{"compound": "CoTi", "space_group": "Pm-3m", "method": "vdW-DF-cx", "density of states within about 0.2 eV of the Fermi level [states/eV per atom]": 1.349, "mean Fermi velocity [10⁵ m/s]": 3.155, "spin polarisation near the Fermi level [%]": -2.75, "largest spin moment on one atom [μB]": 0.164}
{"compound": "F12HgNi3Rb4", "space_group": "R-3m", "method": "PBE+U", "largest spin moment on one atom [μB]": 1.830}
{"compound": "Li2NbO6Ta", "space_group": "R3", "method": "GW (G0W0 from PBE)", "calculated smallest direct gap [eV]": 5.055}
{"compound": "cubic perovskite BaO3Zr", "system": "at 1.5 GPa", "method": "PET-OMat-S (machine-learned potential)", "volume [Å³/atom]": 15.0, "experiment": "BaO3Zr (Pm-3m) at ambient pressure: volume = 14.73 Å³/atom (diffraction)"}
{"compound": "CsMnO7V2", "space_group": "P2/c", "method": "PBE+U", "volume [Å³/atom]": 14.2}
{"compound": "Cd3S4Zn", "space_group": "Pm", "method": "GGA-PBEsol", "mean electron mass [m_e]": 0.13}
{"compound": "CdMgP4Sn2", "space_group": "I-4", "method": "PET-OMat-S (machine-learned potential)", "shear modulus (Hill average) [GPa]": 29.11, "Young's modulus (Hill average) [GPa]": 74.31, "elastic constant C11 [GPa]": 81.36, "elastic constant C12 [GPa]": 42.30, "elastic constant C13 [GPa]": 43.35, "elastic constant C33 [GPa]": 77.96}
{"compound": "CNa6S", "space_group": "Pmmm", "system": "at 4.5 GPa", "method": "GGA-PBEsol", "volume [Å³/atom]": 22.4}
{"compound": "Cu4Br3Cl", "space_group": "Pm-3m", "method": "GGA-PBEsol", "volume [Å³/atom]": 17.7}
{"compound": "CdMg5O6", "space_group": "C2/m", "system": "-0.75% biaxial strain in the (001) plane", "method": "GGA-PBE", "mean electron mass [m_e]": 0.33}
{"compound": "α-OSn", "space_group": "P4/nmm", "system": "+2.4% biaxial strain in the (001) plane, other dimensions held", "method": "optB88-vdW", "lowest optical phonon at the zone centre (negative if imaginary) [cm⁻¹]": 103.5}
{"compound": "O3SnZn", "space_group": "R32", "system": "at 5 GPa", "method": "GGA-PBEsol", "change in volume [%]": -2.724}
{"compound": "MgO2Zn", "space_group": "Cm", "method": "GGA-PBEsol", "remark": "without LO-TO splitting", "top optical phonon [cm-1]": 598}
{"compound": "δ-TaN", "space_group": "Fm-3m", "method": "GGA-PBE", "density [g/cm³]": 15.02, "mean distance to the nearest neighbour [Å]": 2.209, "lattice constant a [Å]": 4.418, "mean distance from the Ta site to its 6 nearest neighbours [Å]": 2.209, "experiment": "density = 15.6 g/cm³ (δ, fcc), a = 4.336 Å (δ, NaCl type, 298 K)"}
{"compound": "NiSi8Ti3", "space_group": "Cmmm", "system": "on the lattice of Co3NiSi8", "method": "GGA-PBEsol", "density of states within about 0.4 eV of the Fermi level [states/eV per atom]": 0.486}
{"compound": "S2Se2SnV", "space_group": "P3m1", "system": "+1.6% biaxial strain in the (0001) plane", "method": "PBE+D3(BJ)", "volume [Å³/atom]": 21.3}
{"compound": "Hf2O8SiSn", "space_group": "Pmmm", "method": "HSE06@PBE", "calculated band gap [eV]": 4.13}
{"compound": "Li2NiO7P2", "space_group": "Imma", "method": "PET-OMat-S (machine-learned potential)", "shear modulus (Hill average) [GPa]": 19.00, "Young's modulus (Hill average) [GPa]": 47.24, "Poisson's ratio (Hill average)": 0.243, "longitudinal speed of sound in a polycrystal [km/s]": 4.583, "transverse speed of sound in a polycrystal [km/s]": 2.670, "elastic Debye temperature [K]": 377.0}
{"compound": "matlockite-type BaBrF", "space_group": "P4/nmm", "system": "+1.2% uniaxial strain along [110]", "method": "TPSS", "calculated smallest direct gap [eV]": 4.981, "experiment": "unstrained BaBrF (P4/nmm): optical gap = 7.6 eV (excitation spectrum threshold)"}
{"compound": "AlIn2Sb4Tl", "space_group": "P-4m2", "method": "MACE-MPA-0 (machine-learned potential)", "remark": "without LO-TO splitting", "top optical phonon [cm-1]": 275}
{"compound": "TiBiCo2O6", "space_group": "R3", "method": "r²SCAN", "net moment [μB/atom]": 0.04}
{"compound": "Ga2SeTe", "space_group": "P3m1", "method": "r2SCAN+D3(BJ)", "lattice constant a [Å]": 3.920, "lattice constant c [Å]": 32.91, "density [g/cm³]": 5.246, "mean distance to the nearest neighbour [Å]": 2.496, "shortest distance from Ga to its first shell of neighbours [Å]": 2.416, "longest distance from Ga to its first shell of neighbours [Å]": 2.624}
{"compound": "C2NbTa", "space_group": "P4/mmm", "method": "MACE-MPA-0 (machine-learned potential)", "elastic constant C44 [GPa]": 165.3, "Poisson's ratio (Hill average)": 0.268, "longitudinal speed of sound in a polycrystal [km/s]": 7.577, "transverse speed of sound in a polycrystal [km/s]": 4.268, "elastic Debye temperature [K]": 629.7}
{"compound": "O6Si2Zr", "space_group": "C2", "system": "-1% uniaxial strain along [100]", "method": "RPBE", "calculated smallest direct gap [eV]": 5.462}
{"compound": "CdMgO4Zn2", "space_group": "Amm2", "system": "-2.4% biaxial strain in the (001) plane", "method": "GGA-PBE", "remark": "doubtful", "static permittivity": 9.5}
{"compound": "GaTaO4", "space_group": "I41/amd", "method": "GGA-PBEsol", "mean electron mass [m_e]": 1.47}
{"compound": "Bi2CaMg2", "space_group": "P-3m1", "system": "-0.5% uniaxial strain along [1-100]", "method": "r²SCAN", "lowest optical phonon at the zone centre (negative if imaginary) [cm⁻¹]": 58.78}
{"compound": "Bi2SeTe2", "space_group": "R-3m", "system": "-3% biaxial strain in the (0001) plane", "method": "PET-OMat-S+D3(BJ) (machine-learned potential)", "volume [Å³/atom]": 31.1}
{"compound": "Fe4Pt", "space_group": "R-3m", "method": "GGA-PBEsol", "net moment [μB/atom]": 2.26}
{"compound": "BiO6Pb2Ta", "space_group": "P4/mmm", "system": "on the lattice of Ba2BiTaO6", "method": "GGA-PBEsol", "remark": "doubtful", "density of states within about 0.2 eV of the Fermi level [states/eV per atom]": 0.167}
{"compound": "Co2Pd", "space_group": "Cmcm", "system": "no spin", "method": "GGA-PBEsol", "lattice constant a [Å]": 2.555, "lattice constant c [Å]": 4.069, "density [g/cm³]": 10.56, "mean distance to the nearest neighbour [Å]": 2.419}
{"compound": "InAlP2", "space_group": "P3m1", "system": "+0.5% biaxial strain in the (0001) plane", "method": "GGA-PBE", "lowest optical phonon at the zone centre (negative if imaginary) [cm⁻¹]": 47.51}